| Formula | Space group | System | Theory | Remark | Result | experiment |
|---|---|---|---|---|---|---|
| 1T-Ta₂CS₂ | P3̄m1 | nanosheet, 2-layer | TM | - | density of states within about 0.2 eV of the Fermi energy 0.277 states/eV per atom | - |
| PtAu₃ | C2/m | neutral hydrogen in an interstitial position, simulation box of 32 atoms | rMS-RPBEl | - | density of states within about 0.4 eV of the Fermi energy 0.300 states/eV per atom | - |
| K₂CuAgHf₂S₆ | Amm2 | - | r²SCAN | doubtful | me* 0.75 m0 | - |
| NbVSb₄(010) surface | Cm | slab thickness = 3.6 Å | GGA-PBEsol | - | magnetization M 0.21 μB/atom | - |
| Mg₂TiIr₅B₂ | P4/mbm | - | MS-B86bl | doubtful | density of states within about 0.4 eV of the Fermi energy 0.230 states/eV per atom | - |
| MgZr₃C₂ | P6₃/mmc | neutral magnesium antisite on the zirconium site (6-fold site), supercell size: 36 atoms, reference: pure elements | HSE06 | doubtful: it includes the strain energy of another functional's geometry | E_f 3.74 eV | - |
| ZrRh | Cmcm | - | r²SCAN | - | volume 18.1 Å3/atom | ZrRh (Pm-3m): volume 17.89 Å³/atom (diffraction) |
| Ta₃W | P4/mmm | molybdenum dopant on a tungsten site, 1/8 substitution | r²SCAN | - | energy of substitution -0.15 eV | - |
| SrCuNiP₂(100) surface | I4̄m2 | slab thickness = 10.0 Å | HSE06 | doubtful: it includes the strain energy of another functional's geometry | surface energy σ 1.04 J/m² | - |
| SrZn₃Ga₂ | P6/mmm | neutral oxygen in an interstitial position, simulation box of 36 atoms | optPBE-vdW | - | density of states within about 0.4 eV of the Fermi energy 0.329 states/eV per atom | - |
| Mo₁₀CuRhAl₄ | I4̄2m | - | r²SCAN | - | density of states within about 0.4 eV of the Fermi energy 0.579 states/eV per atom; alloy formation enthalpy from the P4̄m2 parent compounds Mo₅CuAl₂ and Mo₅RhAl₂ -6.374 meV/atom | - |
| ordered GaP₀.₃₇₅As₀.₆₂₅ | P2 | - | TASK | - | computed widest DOS gap near the Fermi level EF 2.064 eV; computed occupied-unoccupied gap 2.064 eV | - |